When La4CuIn3 (space group Pmm2) is calculated with PBEsol (remark: without LO-TO splitting), the highest phonon wavenumber at q = 0 (without LO–TO splitting) is 169 1/cm. We ran LDA on trigonal Ba2S3Sr (space group P-3m1, No. 164) and found that its θ_D^el is 281.4 K. When ottemannite (Sn2S3) (space group Pnma) (+1% uniaxial strain along [010]) is calculated with PET-MAD-S 1.6 (machine-learned potential), the volume per atom is 24.7 Å3/atom. In experiments on unstrained Sn2S3 (Pnma), the volume is 23.34 Å³/atom (diffraction). When monoclinic Cs2H2S (space group C2/c, No. 15) is calculated with r2SCAN, the computed E_g (direct) is 3.342 eV. When monoclinic AgCuN2O2Sn2 (space group Pm, No. 6) is calculated with PBEsol+D3(BJ), the near-Fermi-level density of states (DOS, window half-width ≈ 0.2 eV) is 0.050 states/eV per atom. When rhombohedral As2Se3 (space group R-3m, No. 166) (biaxial ε_∥ = +3.6%, (0001) plane) is calculated with HSE06+D3, the computed bandgap energy is 0.51 eV. When unstrained As2Se3 (amorphous) is measured, the optical gap is 1.76 eV (300 K, liquid quenched). We ran WC on monoclinic GaIn2P2Sb (space group Cm, No. 8) (remark: doubtful: it includes the strain energy of another functional's geometry) and found that its E_f is -0.17 eV atom⁻¹. We ran AM05 on trigonal Cu2InLaO4 (space group P-3m1, No. 164) and found that its second-order elastic constant C13 is 87.64 GPa, its second-order elastic constant C33 is 239.1 GPa, its second-order elastic constant C44 is 11.26 GPa, its Voigt-Reuss-Hill Poisson ratio ν_VRH is 0.398, its speed of sound (longitudinal, polycrystalline) is 4.933 km s⁻¹ and its transverse wave speed c_T in a polycrystalline solid is 2.033 km s⁻¹. When orthorhombic Ag2Au2InLa (space group Imm2, No. 44) is calculated with MACE-MPA-0 (machine-learned potential), the volume per atom is 21.6 Å3/atom. When hexagonal B4ScV (space group P6/mmm, No. 191) is calculated with PBEsol, the E_f is -0.89 eV atom⁻¹. When RhCuAl2 (space group Pmmm) (on the lattice of AgCuAl2) is calculated with PBEsol, the near-Fermi-level density of states (DOS, window half-width ≈ 0.2 eV) is 0.344 states/eV per atom and the average Fermi velocity is 7.565 10⁵ m/s. We ran B1WC on orthorhombic ClGa (space group Cmcm, No. 63) and found that its computed E_g (direct) is 1.249 eV.